Computed values

AlCuS2 (P6_3/mmc, #194); DFT-PBEsol (remark: without LO-TO splitting); highest zone-center phonon: 498 cm-1 [measured: AlCuS2 (I-42d): highest zone-centre phonon = 446 cm⁻¹ (single crystal, 300 K, Raman scattering)]